Relaxed structures from a DFT study of Sc on Be's site in BeO (P63mc)

They can include metastable forms and reference structures, such as a clean host or a free molecule. Learned potentials proposed many of the starting structures, and made any amorphous part.

A periodic cell (Be111O112Sc, charge -5), relaxed in r2SCAN:
224
Lattice="-1.3454 11.6517 -4.3705 -9.4179 6.991 4.3705 9.4179 -2.3303 8.741" pbc="T T T"
O -1.346 8.511 -2.708
O -2.69 10.786 -2.591
O 0.001 10.784 -2.59
O -4.114 13.25 -2.594
Be -2.711 12.417 -2.195
Be -1.347 10.05 -2.126
O -1.402 5.521 -0.537
O -2.702 7.789 -0.535
O 0.003 7.775 -0.527
O -4.057 10.081 -0.518
O -1.346 10.079 -0.481
O 1.361 10.083 -0.504
O -5.412 12.42 -0.519
O -2.721 12.413 -0.494
O -6.72 14.74 -0.538
Sc 0 1.554 -0.361
O -0.002 3.546 -0.129
Be -2.719 6.245 -0.012
Be -0.001 6.197 -0.018
Be -4.056 8.549 0.007
Be -1.348 8.537 0.008
Be 1.355 8.539 0.002
Be -2.711 10.868 0.016
Be 0.005 10.872 0.007
Be -6.735 13.192 0.008
Be -4.057 13.193 0.011
Be -8.063 15.498 -0.01
Be -5.396 15.54 0.002
Be -1.394 3.992 0.108
Be 1.39 3.992 0.109
Be -5.407 10.863 0.068
Be -9.346 17.773 0.11
O -5.382 6.214 1.643
O -6.685 8.523 1.561
O 1.349 8.541 1.648
O 4.034 8.549 1.64
O -4.023 8.55 1.642
O -8.061 10.937 1.558
O -5.261 10.946 1.622
O 2.675 10.876 1.644
O -9.417 13.212 1.646
O -6.717 13.221 1.646
O -1.351 13.201 1.635
O -5.393 15.549 1.643
O -4.071 3.902 1.657
O -2.706 6.236 1.653
O 0.001 6.212 1.655
O 2.709 6.234 1.653
O -1.338 8.536 1.653
O -2.662 10.869 1.658
O 0.004 10.866 1.653
O -4.031 13.232 1.651
O -8.065 15.515 1.66
O -1.43 3.936 1.778
O 1.425 3.933 1.779
O -0.003 1.548 1.857
Be 1.359 0.765 2.175
Be -2.74 3.131 2.238
Be -0.003 3.123 2.155
Be 2.734 3.126 2.24
Be -4.064 5.448 2.172
Be 4.061 5.439 2.169
Be -1.367 5.461 2.21
Be 1.368 5.459 2.21
Be -5.425 7.798 2.168
Be -2.707 7.781 2.172
Be 0.007 7.765 2.169
Be 2.719 7.783 2.173
Be -4.069 10.12 2.169
Be -1.343 10.103 2.175
Be 1.353 10.11 2.175
Be 4.075 10.133 2.17
Be -8.066 12.385 2.169
Be -5.381 12.394 2.17
Be -2.697 12.431 2.172
Be -0.008 12.433 2.177
Be -9.42 14.737 2.182
Be -6.724 14.747 2.185
Be -4.041 14.76 2.169
Be -8.066 17.064 2.223
Be -7.408 9.716 2.435
O 4.055 0.756 3.85
O 5.388 3.113 3.821
O -6.687 5.344 3.83
O -4.038 5.437 3.824
O 4.031 5.416 3.82
O -1.349 5.47 3.847
O 1.351 5.465 3.848
O 5.341 7.679 3.824
O -5.285 7.775 3.83
O -2.669 7.781 3.812
O 0.008 7.781 3.813
O 2.696 7.776 3.812
O -4.029 10.103 3.833
O -1.348 10.109 3.819
O 1.321 10.106 3.816
O 3.939 10.109 3.829
O -5.378 12.436 3.837
O -2.701 12.431 3.811
O 0.001 12.428 3.814
O -8.019 12.512 3.836
O -6.711 14.78 3.836
O -4.051 14.754 3.802
O 1.365 0.76 3.873
O -2.715 3.116 3.877
O -0.002 3.128 3.853
O 2.713 3.104 3.879
O -6.74 10.092 3.93
O -7.692 7.545 4.215
O 6.347 9.877 4.222
Be -0.005 1.547 4.335
Be -1.348 3.88 4.346
Be 1.348 3.875 4.347
Be -2.711 6.232 4.342
Be 0.003 6.231 4.35
Be 2.714 6.23 4.343
Be -1.345 8.563 4.335
Be 1.364 8.561 4.333
Be -5.394 10.871 4.338
Be 4.055 -0.779 4.385
Be 2.705 1.537 4.383
Be 5.402 1.549 4.427
Be 4.05 3.874 4.382
Be -5.405 6.224 4.351
Be 5.375 6.182 4.355
Be -4.007 8.557 4.358
Be 4.063 8.562 4.351
Be -2.7 10.891 4.36
Be -0.01 10.89 4.361
Be 2.658 10.888 4.355
Be -6.701 13.234 4.36
Be -4.031 13.211 4.356
Be -1.349 13.22 4.409
Be -5.362 15.553 4.366
Be -6.614 8.527 4.48
Be 6.656 8.452 4.481
Be 5.268 10.858 4.482
O -2.733 15.516 5.927
O 2.663 1.546 6.021
O 5.255 1.633 5.982
O -1.354 3.876 5.971
O 1.348 3.87 5.972
O 4.021 3.912 6.016
O 6.715 3.893 6.005
O -5.398 6.216 6.019
O -2.722 6.232 5.964
O 0.001 6.226 5.971
O 2.72 6.235 5.965
O 5.378 6.201 6.015
O -4.026 8.547 6.013
O -1.358 8.559 5.956
O 1.374 8.561 5.956
O 4.049 8.553 6.014
O 0.011 10.848 5.998
O -5.357 10.887 6.023
O -2.704 10.851 6.002
O 2.674 10.879 6.013
O -1.347 13.057 5.967
O -4.036 13.197 5.998
O 1.341 13.186 6.002
O -6.653 8.584 6.146
Be 4.066 0.798 6.536
Be -0.003 3.103 6.53
Be 2.696 3.098 6.536
Be 5.38 3.076 6.537
Be 8.064 3.062 6.536
Be -4.052 5.447 6.54
Be -1.392 5.422 6.455
Be 1.394 5.418 6.455
Be 4.043 5.436 6.547
Be 6.723 5.423 6.546
Be -2.691 7.779 6.538
Be 0.007 7.827 6.453
Be 2.705 7.777 6.535
Be -1.349 10.112 6.529
Be 1.343 10.106 6.541
Be -2.659 12.446 6.524
Be -0.035 12.446 6.527
Be 2.671 12.433 6.544
Be -3.986 14.779 6.533
Be 5.372 7.748 6.596
Be -5.359 7.77 6.594
Be -4.03 10.1 6.551
Be 4.011 10.101 6.594
Be 7.402 0.384 6.804
Be -1.339 15.543 6.803
O -1.415 5.404 8.02
O 1.416 5.399 8.019
O 0.003 7.856 8.017
O 4.028 0.781 8.201
O -0.003 3.105 8.154
O 2.706 3.093 8.171
O 5.374 3.116 8.206
O -4.05 5.437 8.171
O 4.051 5.431 8.179
O -2.686 7.775 8.158
O 2.688 7.769 8.158
O -1.35 10.122 8.166
O 1.343 10.12 8.174
O -2.692 12.422 8.195
O -0.001 12.419 8.202
O 6.736 0.771 8.3
Be 0.002 6.22 8.298
O -1.344 14.772 8.299
Be 5.389 1.55 8.708
Be 2.686 1.558 8.728
Be -1.34 3.89 8.716
Be 1.343 3.883 8.716
Be 4.025 3.886 8.734
Be -2.684 6.224 8.72
Be 2.683 6.215 8.72
Be -1.341 8.548 8.716
Be 1.344 8.545 8.721
Be -2.687 10.873 8.731
Be -0.005 10.87 8.733
Be -1.346 13.216 8.708
O 0.002 6.22 9.739
O 1.388 3.848 10.295
O -2.746 6.2 10.297
O -1.345 8.6 10.298
Be -1.048 5.601 10.774
Be 1.061 5.614 10.773
Be -0.008 7.435 10.774
Be 2.642 3.12 10.904

A periodic cell (Be51O52Sc, charge -1, atomic moments summing to 1.4 μB), relaxed in r2SCAN with forces of up to 0.26 eV/Å left:
104
Lattice="6.7271 6.991 0 -2.6908 9.3213 0 4.0363 2.3303 8.741" pbc="T T T"
Be -1.46 8.601 0.006
Be 2.747 10.874 0.009
Be 1.35 13.196 0.004
Be 4.024 13.179 0.004
O 1.358 3.888 1.657
O 4.041 3.872 1.667
O 0.007 6.208 1.655
O 2.702 6.22 1.658
O 5.365 6.198 1.692
O -1.33 8.526 1.694
O 1.34 8.547 1.658
O 4.034 8.546 1.65
O 0.014 10.875 1.659
O 2.712 10.876 1.665
O 5.397 10.879 1.653
O 4.036 13.197 1.665
O 6.729 8.554 1.906
Be 2.696 3.102 2.193
Be 1.353 5.443 2.178
Be 4.037 5.429 2.196
Be 0.001 7.763 2.187
Be 2.691 7.772 2.184
Be 5.386 7.753 2.241
Be -1.349 10.077 2.227
Be 1.354 10.094 2.186
Be 4.056 10.095 2.187
Be 6.734 10.102 2.227
Be 2.695 12.429 2.201
Be 5.39 12.431 2.185
Be 4.041 14.765 2.186
O 1.352 5.447 3.822
O 0.009 7.76 3.842
O 2.696 7.775 3.83
O 1.356 10.092 3.825
O 4.049 10.097 3.834
O 5.391 12.43 3.83
O 4.044 14.763 3.836
O 2.698 3.109 3.854
O 4.035 5.429 3.858
O 5.363 7.762 3.882
O 8.096 7.752 3.877
O 6.727 10.13 3.876
O 2.689 12.432 3.856
Be 1.34 3.901 4.369
Be 4.037 3.888 4.41
Be 2.689 6.224 4.36
Be 5.395 6.215 4.375
Be 1.348 8.54 4.368
Be 4.036 8.546 4.389
Be 6.737 8.551 4.368
Be 0.009 10.86 4.37
Be 2.697 10.863 4.364
Be 5.381 10.884 4.388
Be 4.054 13.216 4.359
Be 6.736 13.206 4.37
Be 5.393 15.529 4.383
O 2.679 6.24 5.99
O 5.42 6.237 6
O 1.346 8.535 6
O 4.039 8.544 6.032
O 9.414 8.515 5.989
O 6.74 8.56 6.028
O 2.695 10.848 5.987
O 5.364 10.886 6.029
O 8.045 10.901 5.984
O 4.08 13.225 5.975
O 6.744 13.207 6.014
O 5.396 15.527 6.029
O 4.036 3.915 6.102
Be 4.05 5.548 6.532
Be 9.332 10.033 6.522
Be 2.777 12.375 6.533
Be 8.088 12.433 6.547
Be 2.683 7.786 6.563
Be 5.402 7.789 6.565
Be 8.076 7.756 6.575
Be 1.341 10.097 6.559
Be 4.025 10.095 6.587
Be 6.708 10.112 6.562
Be 5.405 12.438 6.563
Be 4.051 14.757 6.552
Be 6.739 14.756 6.559
O 4.07 5.787 8.103
O 8.994 9.951 8.078
O 3.109 12.333 8.077
O 6.738 5.439 8.208
O 8.054 7.708 8.219
O 2.666 7.806 8.209
O 5.424 7.828 8.211
O 4.015 10.066 8.215
O 6.62 10.116 8.21
O 5.5 12.437 8.213
O 8.121 12.431 8.205
O 6.727 14.731 8.214
O 8.04 16.963 8.166
Sc 4.004 3.773 8.539
Be 5.413 6.295 8.734
Be 9.465 8.538 8.74
Be 4.036 8.561 8.735
Be 6.747 8.565 8.735
Be 5.319 10.876 8.737
Be 7.937 10.872 8.735
Be 4.174 13.211 8.74
Be 9.443 13.28 8.738

A periodic cell (Be51O52Sc, charge -2, atomic moments summing to 0.7 μB), relaxed in r2SCAN with forces of up to 0.42 eV/Å left:
104
Lattice="6.7271 6.991 0 -2.6908 9.3213 0 4.0363 2.3303 8.741" pbc="T T T"
Be 5.421 6.235 0.021
Be -1.44 8.591 0.018
Be 3.876 8.58 0.01
Be 0.161 10.918 0.018
Be 2.742 10.896 0.004
Be 4.019 13.169 0.002
O 1.359 3.914 1.657
O 4.039 3.902 1.663
O 0 6.225 1.655
O 2.691 6.246 1.654
O 5.363 6.226 1.696
O -1.338 8.548 1.697
O 1.325 8.566 1.657
O 4.014 8.575 1.662
O 0.024 10.908 1.673
O 2.706 10.893 1.667
O 5.396 10.895 1.654
O 4.032 13.201 1.679
O 6.726 8.579 1.832
Be 2.698 3.131 2.202
Be 1.347 5.466 2.185
Be 4.032 5.463 2.188
Be -0.008 7.781 2.196
Be 2.677 7.798 2.192
Be 5.382 7.786 2.216
Be -1.352 10.106 2.21
Be 1.351 10.111 2.198
Be 4.052 10.117 2.189
Be 6.738 10.122 2.217
Be 2.69 12.447 2.206
Be 5.383 12.445 2.196
Be 4.033 14.774 2.186
O 2.698 3.134 3.846
O 1.347 5.467 3.825
O 4.03 5.482 3.826
O -0.006 7.775 3.834
O 2.693 7.798 3.824
O 1.351 10.108 3.822
O 4.056 10.113 3.821
O 5.384 12.443 3.836
O 2.68 12.451 3.846
O 4.034 14.777 3.836
O 5.372 7.792 3.862
O 8.077 7.771 3.851
O 6.733 10.139 3.863
Be 1.351 3.914 4.396
Be 4.035 3.945 4.394
Be 5.392 6.245 4.367
Be 2.681 6.256 4.366
Be 1.338 8.562 4.42
Be 4.032 8.565 4.383
Be 6.736 8.571 4.373
Be 0.004 10.87 4.366
Be 2.695 10.872 4.36
Be 5.383 10.899 4.39
Be 4.034 13.225 4.389
Be 6.727 13.226 4.384
Be 5.386 15.544 4.382
O 9.352 8.508 5.95
O 2.753 10.832 5.943
O 4.042 4.083 6.006
O 2.676 6.269 5.991
O 5.425 6.284 5.998
O 1.332 8.467 5.983
O 4.042 8.554 6.023
O 6.732 8.581 6.024
O 5.373 10.895 6.024
O 8.05 10.92 5.996
O 4.066 13.239 5.989
O 6.725 13.206 6.016
O 5.379 15.536 6.021
Be 4.046 5.604 6.508
Be 2.641 7.828 6.548
Be 8.086 12.443 6.539
Be 4.043 14.757 6.546
Be 6.757 14.786 6.543
Be 2.76 2.985 6.583
Be 5.399 7.817 6.559
Be 8.072 7.762 6.561
Be 4.028 10.099 6.567
Be 6.732 10.138 6.559
Be 2.614 12.3 6.596
Be 5.379 12.454 6.56
Be 1.339 10.662 6.803
O 4.064 5.77 8.125
O 8.957 9.997 8.139
O 3.148 12.356 8.143
O 6.738 5.465 8.214
O 8.046 7.733 8.212
O 2.669 7.808 8.213
O 5.413 7.838 8.21
O 4.007 10.074 8.209
O 6.603 10.135 8.213
O 5.505 12.454 8.22
O 8.11 12.46 8.211
O 6.717 14.742 8.216
O 8.033 16.948 8.257
Sc 4.023 3.738 8.438
Be 5.411 6.307 8.736
Be 4.025 8.57 8.731
Be 6.74 8.587 8.729
Be 5.307 10.896 8.733
Be 9.436 13.288 8.734
Be 5.391 15.553 8.737

A periodic cell (Be51O52Sc, charge -2, atomic moments summing to 0.7 μB), relaxed in r2SCAN with forces of up to 0.33 eV/Å left:
104
Lattice="6.7271 6.991 0 -2.6908 9.3213 0 4.0363 2.3303 8.741" pbc="T T T"
Be 1.358 3.922 0.018
Be 0.003 6.237 0.015
Be 5.334 6.199 0.01
Be 3.963 8.543 0.002
Be 1.311 8.563 0.015
Be 2.696 10.889 0.017
Be 5.369 10.962 0.002
Be 4.02 13.27 0.002
Be -1.308 8.679 0.06
Be -0.091 10.794 0.055
Be -1.367 10.124 1.649
O 5.381 10.909 1.642
O 1.356 3.901 1.675
O 4.035 3.908 1.659
O 0.02 6.196 1.664
O 2.692 6.231 1.663
O 5.363 6.225 1.663
O 1.346 8.543 1.672
O 4.009 8.556 1.65
O 2.725 10.887 1.666
O 4.016 13.217 1.656
O -1.31 8.416 1.772
O 0.134 10.934 1.777
O 6.634 8.609 1.865
Be 2.698 3.106 2.215
Be 1.35 5.439 2.191
Be 4.035 5.452 2.186
Be 0.009 7.753 2.232
Be 2.684 7.784 2.19
Be 5.377 7.791 2.221
Be 1.359 10.098 2.21
Be 4.062 10.105 2.169
Be 6.722 10.107 2.222
Be 2.68 12.44 2.175
Be 5.385 12.447 2.168
Be 4.045 14.788 2.191
O 1.343 5.46 3.842
O 4.021 5.452 3.846
O 2.687 7.785 3.845
O 1.346 10.073 3.834
O 4.057 10.099 3.808
O 2.677 12.441 3.837
O 5.39 12.443 3.804
O 4.013 14.794 3.82
O 2.68 3.14 3.871
O 0.013 7.759 3.879
O 5.344 7.774 3.88
O 6.716 10.15 3.882
O 8.064 7.779 3.97
Be 6.746 8.549 4.345
Be 2.682 10.829 4.295
Be -0.035 10.858 4.34
Be 4.07 13.26 4.288
Be 1.326 3.908 4.378
Be 4.005 3.907 4.373
Be 2.675 6.24 4.365
Be 5.381 6.239 4.368
Be 1.333 8.549 4.389
Be 4.035 8.558 4.391
Be 5.373 10.898 4.378
Be 6.72 13.218 4.389
Be 5.377 15.586 4.351
O 2.668 10.787 5.866
O 4.112 13.287 5.858
O 4.013 3.918 6.043
O 5.391 6.249 6
O 2.658 6.257 5.999
O 9.415 8.55 6.011
O 1.326 8.55 6.032
O 4.025 8.558 6.041
O 6.709 8.582 6.048
O 5.341 10.908 6.027
O 8.028 10.913 6.011
O 6.721 13.215 6.036
O 5.382 15.546 6.038
Be 2.802 12.379 6.224
Be 4.024 5.563 6.525
Be 8.058 7.774 6.545
Be 1.337 10.12 6.538
Be 9.31 10.067 6.524
Be 4.041 14.769 6.534
Be 2.67 7.809 6.572
Be 5.385 7.801 6.575
Be 3.998 10.133 6.589
Be 6.681 10.124 6.568
Be 5.345 12.458 6.588
Be 8.056 12.452 6.566
Be 6.71 14.772 6.565
O 3.13 12.199 7.64
O 4.017 5.776 8.117
O 9.118 9.967 8.122
O 6.707 5.431 8.179
O 8.031 7.723 8.214
O 2.648 7.846 8.214
O 5.404 7.816 8.221
O 4.046 10.069 8.239
O 6.66 10.121 8.214
O 5.443 12.445 8.241
O 8.089 12.449 8.211
O 6.722 14.773 8.218
O 8.049 17.132 8.183
Sc 4.25 3.769 8.416
Be 6.723 8.567 8.738
Be 5.349 15.513 8.738

A periodic cell (Be51O52Sc, charge +1), relaxed in HSE06 with forces of up to 0.13 eV/Å left:
104
Lattice="6.7271 6.991 0 -2.6908 9.3213 0 4.0363 2.3303 8.741" pbc="T T T"
Be 1.394 3.977 0.002
Be 5.305 6.126 0.004
Be 2.689 6.224 0.001
Be -1.286 8.457 0
Be 0.115 10.854 0.004
Be 2.721 10.883 0.004
Be 5.343 10.984 0.001
Be 1.335 13.177 0.004
Be 4.016 13.228 0.005
O 0.001 6.215 1.645
O -1.345 8.547 1.643
O 1.344 8.544 1.645
O 4.037 8.546 1.643
O 5.389 10.882 1.644
O 1.346 3.883 1.65
O 4.031 3.876 1.657
O 2.693 6.215 1.654
O 5.371 6.215 1.651
O 0.002 10.869 1.651
O 2.701 10.877 1.654
O 4.03 13.213 1.654
O 6.725 8.544 1.829
Be 2.695 3.105 2.196
Be 1.345 5.448 2.187
Be 4.025 5.427 2.196
Be 0.007 7.763 2.188
Be 2.684 7.768 2.187
Be 1.358 10.091 2.186
Be 4.041 10.102 2.188
Be 2.689 12.43 2.192
Be 5.383 12.442 2.187
Be 4.034 14.76 2.186
Be 5.339 7.748 2.251
Be -1.309 10.074 2.251
Be 6.726 10.143 2.251
O 1.346 5.442 3.825
O 0.001 7.765 3.831
O 2.688 7.773 3.828
O 1.349 10.095 3.825
O 4.043 10.095 3.829
O 5.383 12.431 3.828
O 4.04 14.764 3.825
O 2.694 3.108 3.857
O 4.035 5.425 3.856
O 5.367 7.761 3.862
O 8.085 7.755 3.862
O 6.725 10.116 3.862
O 2.685 12.431 3.853
Be 1.338 3.9 4.367
Be 4.036 3.88 4.378
Be 2.681 6.226 4.354
Be 5.391 6.212 4.367
Be 1.341 8.545 4.364
Be 4.027 8.544 4.377
Be 6.728 8.547 4.375
Be 0.007 10.861 4.367
Be 2.694 10.86 4.351
Be 5.373 10.885 4.377
Be 4.048 13.212 4.351
Be 6.729 13.208 4.363
Be 5.387 15.524 4.378
O 2.678 6.238 5.994
O 5.404 6.226 6
O 4.036 8.54 6.02
O 9.41 8.523 6
O 1.336 8.553 6.015
O 6.732 8.551 6.02
O 2.694 10.849 5.992
O 5.371 10.88 6.02
O 8.052 10.889 6.001
O 4.063 13.208 5.992
O 6.738 13.208 6.014
O 5.379 15.522 6.021
O 4.036 3.884 6.15
Be 4.038 5.541 6.486
Be 8.059 7.744 6.546
Be 2.677 7.793 6.545
Be 5.392 7.783 6.546
Be 9.328 10.048 6.489
Be 1.34 10.097 6.54
Be 4.043 10.082 6.546
Be 6.707 10.102 6.545
Be 2.782 12.375 6.481
Be 5.408 12.43 6.546
Be 8.076 12.438 6.539
Be 4.042 14.751 6.543
Be 6.728 14.758 6.551
O 4.037 5.726 8.123
O 9.169 9.955 8.125
O 2.943 12.285 8.12
O 6.708 5.409 8.207
O 8.035 7.71 8.204
O 2.659 7.829 8.201
O 5.406 7.806 8.201
O 4.058 10.058 8.198
O 6.681 10.098 8.199
O 5.452 12.426 8.203
O 8.105 12.426 8.204
O 6.728 14.76 8.207
O 8.06 17.12 8.206
Sc 4.036 3.88 8.618
Be 4.045 8.543 8.738
Be 5.374 10.867 8.738
Be 7.966 10.87 8.74

A periodic cell (Be51O52Sc, net moment 1 μB), relaxed in HSE06 with forces of up to 0.20 eV/Å left:
104
Lattice="6.7271 6.991 0 -2.6908 9.3213 0 4.0363 2.3303 8.741" pbc="T T T"
Be 1.378 3.973 0
Be 5.29 6.131 0.001
Be 2.689 6.226 -0.001
Be 0.11 10.847 0
Be 2.739 10.881 0.004
Be 1.329 13.168 0.004
Be 4.02 13.24 0.004
O 0.002 6.213 1.649
O -1.341 8.541 1.648
O 1.341 8.547 1.649
O 4.03 8.546 1.647
O 5.385 10.887 1.649
O 1.35 3.884 1.654
O 4.032 3.873 1.659
O 2.695 6.217 1.656
O 5.367 6.21 1.655
O 0.005 10.871 1.654
O 2.703 10.88 1.655
O 4.03 13.215 1.655
O 6.717 8.538 1.876
Be 2.69 3.102 2.193
Be 1.345 5.44 2.184
Be 4.028 5.426 2.198
Be 0.003 7.766 2.187
Be 2.686 7.77 2.187
Be 5.364 7.761 2.246
Be -1.346 10.088 2.226
Be 1.352 10.096 2.184
Be 4.046 10.1 2.182
Be 6.721 10.102 2.222
Be 2.69 12.431 2.193
Be 5.384 12.436 2.185
Be 4.035 14.766 2.18
O 1.346 5.444 3.825
O 0.003 7.766 3.834
O 2.687 7.773 3.831
O 1.351 10.095 3.825
O 4.044 10.095 3.83
O 5.386 12.433 3.828
O 4.04 14.765 3.824
O 2.694 3.107 3.856
O 4.034 5.425 3.855
O 5.359 7.758 3.872
O 8.089 7.752 3.865
O 6.724 10.121 3.865
O 2.687 12.431 3.852
Be 1.335 3.897 4.364
Be 4.035 3.88 4.402
Be 2.683 6.223 4.357
Be 5.389 6.212 4.371
Be 1.343 8.546 4.366
Be 4.029 8.544 4.38
Be 6.729 8.548 4.362
Be 0.004 10.86 4.364
Be 2.695 10.863 4.354
Be 5.378 10.884 4.374
Be 4.049 13.214 4.353
Be 6.731 13.208 4.365
Be 5.387 15.528 4.375
O 2.675 6.242 5.991
O 5.411 6.227 5.997
O 4.036 8.541 6.023
O 9.408 8.517 5.994
O 1.337 8.556 6.016
O 6.733 8.552 6.019
O 2.694 10.846 5.989
O 5.369 10.882 6.02
O 8.046 10.892 5.995
O 4.071 13.212 5.984
O 6.743 13.21 6.014
O 5.383 15.52 6.02
O 4.038 3.884 6.128
Be 4.036 5.55 6.525
Be 8.059 7.743 6.549
Be 9.318 10.041 6.508
Be 1.34 10.108 6.547
Be 6.706 10.103 6.548
Be 2.791 12.37 6.515
Be 8.085 12.434 6.546
Be 4.041 14.749 6.546
Be 2.677 7.792 6.554
Be 5.395 7.781 6.552
Be 4.04 10.085 6.554
Be 5.41 12.433 6.552
Be 6.731 14.759 6.554
O 4.058 5.795 8.109
O 9.073 9.905 8.107
O 3.023 12.27 8.102
O 6.714 5.408 8.204
O 8.025 7.689 8.204
O 2.652 7.839 8.204
O 5.417 7.821 8.203
O 4.057 10.05 8.201
O 6.656 10.103 8.201
O 5.478 12.432 8.205
O 8.118 12.422 8.204
O 6.734 14.762 8.208
O 8.057 17.134 8.206
Sc 3.998 3.846 8.533
Be 4.047 8.541 8.737
Be 2.757 10.825 8.739
Be 5.366 10.873 8.738
Be 7.961 10.858 8.738
Be 9.418 13.302 8.74

A periodic cell (Be51O52Sc, charge -1, net moment 2 μB), relaxed in HSE06 with forces of up to 0.30 eV/Å left:
104
Lattice="6.7271 6.991 0 -2.6908 9.3213 0 4.0363 2.3303 8.741" pbc="T T T"
Be 1.372 3.988 0.011
Be -1.276 8.478 0.002
Be 0.099 10.827 0.002
Be 2.742 10.877 0.001
Be 5.365 10.997 0.013
Be 1.322 13.164 0.003
Be 4.007 13.252 0
O 1.34 8.543 1.649
O 4.027 8.549 1.647
O 1.357 3.898 1.661
O 4.033 3.874 1.657
O 0.003 6.209 1.651
O 2.698 6.222 1.653
O 5.368 6.209 1.653
O -1.341 8.531 1.653
O 0.015 10.866 1.655
O 2.703 10.877 1.654
O 5.375 10.897 1.662
O 4.026 13.217 1.655
O 6.731 8.555 1.839
Be 2.686 3.098 2.185
Be 1.35 5.443 2.186
Be 4.033 5.431 2.193
Be 0 7.765 2.187
Be 2.692 7.772 2.185
Be 5.391 7.779 2.195
Be -1.356 10.1 2.196
Be 1.352 10.094 2.182
Be 4.047 10.098 2.182
Be 6.726 10.096 2.2
Be 2.689 12.429 2.189
Be 5.381 12.438 2.188
Be 4.031 14.77 2.179
O 2.682 3.097 3.832
O 1.347 5.446 3.825
O 4.032 5.428 3.839
O 0.002 7.763 3.836
O 2.687 7.773 3.83
O 1.351 10.09 3.822
O 4.043 10.093 3.83
O 2.693 12.423 3.833
O 5.387 12.434 3.83
O 4.036 14.761 3.823
O 8.084 7.746 3.853
O 5.361 7.759 3.853
O 6.721 10.121 3.856
Be 6.727 8.545 4.347
Be 1.336 3.892 4.359
Be 4.027 3.869 4.395
Be 2.69 6.218 4.366
Be 5.381 6.213 4.367
Be 1.343 8.545 4.369
Be 4.034 8.54 4.374
Be -0.002 10.857 4.359
Be 2.693 10.864 4.36
Be 5.379 10.881 4.372
Be 4.042 13.21 4.355
Be 6.733 13.206 4.372
Be 5.379 15.527 4.377
O 4.013 3.841 6.021
O 2.675 6.24 5.99
O 5.406 6.23 5.991
O 4.036 8.536 6.019
O 9.403 8.504 5.983
O 1.333 8.551 6.013
O 6.732 8.551 6.009
O 2.694 10.837 5.984
O 5.368 10.877 6.018
O 8.039 10.891 5.983
O 4.072 13.205 5.979
O 6.742 13.206 6.016
O 5.372 15.513 6.022
Be 8.06 7.741 6.548
Be 9.331 10.049 6.52
Be 1.338 10.115 6.546
Be 6.713 10.102 6.547
Be 2.771 12.391 6.547
Be 4.049 5.517 6.583
Be 2.677 7.784 6.556
Be 5.395 7.775 6.551
Be 4.034 10.084 6.557
Be 5.405 12.429 6.553
Be 8.102 12.425 6.552
Be 4.007 14.73 6.561
Be 6.724 14.756 6.553
O 4.035 5.917 8.144
O 9.055 9.885 8.093
O 3.077 12.198 8.111
O 6.706 5.402 8.218
O 8.028 7.68 8.203
O 5.44 7.836 8.201
O 2.63 7.865 8.205
O 4.068 10.024 8.203
O 6.66 10.112 8.199
O 5.489 12.432 8.204
O 8.119 12.43 8.208
O 6.727 14.76 8.207
O 8.053 17.129 8.203
Sc 4.049 3.894 8.392
Be 4.05 8.527 8.733
Be 9.334 8.486 8.737
Be 6.741 8.568 8.733
Be 5.365 10.871 8.732
Be 7.993 10.851 8.732

A periodic cell (Be51O52Sc, charge -2, net moment 1 μB), relaxed in HSE06 with forces of up to 0.31 eV/Å left:
104
Lattice="6.7271 6.991 0 -2.6908 9.3213 0 4.0363 2.3303 8.741" pbc="T T T"
Be 1.348 3.953 0.007
Be 5.347 10.983 0.003
Be 4.009 13.254 0
Be -1.243 8.407 0.057
Be 0.169 10.822 0.065
O 2.695 6.223 1.64
O 5.38 6.22 1.635
O 4.034 8.556 1.64
O 1.343 3.895 1.653
O 4.039 3.886 1.651
O 0.011 6.199 1.65
O -1.33 8.496 1.689
O 1.349 8.546 1.653
O 0.044 10.861 1.691
O 2.71 10.889 1.663
O 5.369 10.89 1.658
O 4.027 13.214 1.661
O 6.756 8.535 1.751
Be 2.685 3.102 2.168
Be 1.354 5.436 2.187
Be 4.037 5.444 2.176
Be 0.017 7.752 2.207
Be 2.698 7.772 2.182
Be 5.403 7.78 2.175
Be -1.338 10.082 2.2
Be 1.372 10.097 2.209
Be 4.044 10.106 2.19
Be 6.725 10.083 2.177
Be 2.683 12.444 2.21
Be 5.385 12.432 2.188
Be 4.035 14.76 2.199
O 2.641 3.088 3.78
O 1.353 5.443 3.82
O 4.033 5.464 3.795
O 0.027 7.762 3.832
O 2.695 7.787 3.82
O 5.373 7.778 3.821
O 8.077 7.756 3.833
O 1.36 10.105 3.84
O 4.034 10.109 3.834
O 6.706 10.106 3.826
O 5.398 12.43 3.818
O 4.041 14.759 3.828
O 2.671 12.452 3.859
Be 6.729 8.542 4.349
Be 1.317 3.89 4.357
Be 3.941 3.912 4.379
Be 2.696 6.23 4.382
Be 5.391 6.222 4.353
Be 4.039 8.548 4.369
Be 1.355 8.559 4.389
Be -0.011 10.869 4.351
Be 2.691 10.905 4.396
Be 5.378 10.881 4.372
Be 4.055 13.214 4.38
Be 6.743 13.214 4.372
Be 5.392 15.532 4.418
O 3.601 4.015 5.879
O 5.384 6.263 5.947
O 2.644 6.3 5.988
O 4.046 8.547 6.01
O 6.726 8.546 6.001
O 9.397 8.543 5.973
O 1.371 8.597 6.021
O 2.716 10.877 6.019
O 5.361 10.865 6.019
O 7.918 10.894 5.981
O 4.197 13.151 5.967
O 6.772 13.229 6.005
O 5.493 15.583 5.978
Be 4.115 5.415 6.533
Be 8.069 7.716 6.52
Be 5.4 7.754 6.532
Be 6.673 10.086 6.548
Be 9.244 10.072 6.459
Be 1.346 10.172 6.549
Be 5.471 12.435 6.55
Be 8.1 12.449 6.521
Be 6.724 14.799 6.53
Be 2.681 7.796 6.552
Be 4.037 10.081 6.557
Be 2.951 12.408 6.701
Be 6.149 5.045 6.761
O 9.112 9.96 8.093
O 3.987 5.845 8.158
O 8.044 7.71 8.197
O 5.437 7.795 8.194
O 2.636 7.861 8.216
O 4.095 9.98 8.207
O 6.674 10.095 8.205
O 5.534 12.427 8.21
O 8.11 12.438 8.196
O 6.738 14.773 8.208
O 8.066 17.141 8.217
Sc 4.17 3.845 8.276
O 6.715 5.39 8.287
O 3.183 12.12 8.288
Be 4.062 8.495 8.731
Be 9.348 8.516 8.718
Be 6.738 8.55 8.723
Be 5.377 10.865 8.735
Be 8 10.873 8.721
Be 6.794 13.225 8.739
Be 5.364 15.508 8.714
